First-principles data

[DFT (PBE)] LaMn2Si2 (I4/mmm), +3% uniaxial strain along [110]: near-Fermi-level density of states (DOS, window half-width ≈ 0.2 eV) = 0.616 states/eV per atom, degree of spin polarisation around E_F = -21.17 %, maximum spin magnetic moment on a single atom = 1.947 Bohr magnetons, E_strain = 8.731 meV/atom, applied uniaxial stress (σ > 0 for tension) = 5.438 GPa [experimental value: unstrained LaMn2Si2 (I4/mmm): ordered moment = 2.74 μB (for Mn, 4.2 K, neutron powder diffraction)]
[MS2] willemite-II trisilicon tetranitride, 2 GPa: volume per atom = 9.5 Å³ per atom [experimental value: Si3N4 (P63/m) at ambient pressure: volume = 10.39 Å³/atom (200 K, diffraction)]
[DFT (LDA)] BiSbTe₃, sheet: calculated direct band gap = 0.992 eV
[PET-MAD-S 1.6 (machine-learned potential)] Ta₂Br (C2/m, #12): bulk elastic modulus = 135 GPa
[DFT (PBE)] In₄P₃N (P4̄3m, #215), under biaxial strain of +1.6% in the (001) plane: ρ = 4.930 g/cm3, mean nearest-neighbor separation = 2.392 Å, shortest bond length from In to its first coordination sphere = 2.286 Å, first-shell In bond distance (max.) = 2.572 Å, strain along the (001) plane normal = -1.793 %
[SevenNet-l3i5 (machine-learned potential)] In₂PSb (P4̄m2, #115): C44 = 24.11 GPa, Poisson's ratio (Voigt–Reuss–Hill average) = 0.302, hardness (Vickers, empirical estimate) = 3.056 GPa, v_L (polycrystal) = 3.754 km/s, polycrystalline shear wave velocity = 2.000 km/s, Debye temperature from elastic constants = 210.9 K
[DFT (PBE)] HfTiZr₂O₈ (I4̄2m, #121) (remark: doubtful: it includes the strain energy of another functional's geometry): ΔE_f = -3.34 eV per atom
[PET-MAD-S 1.6+D3(BJ) (machine-learned potential)] Ru4GeSi3 (R3), +2.4% biaxial strain in the (11-20) plane: volume per atom = 13.6 Å³ per atom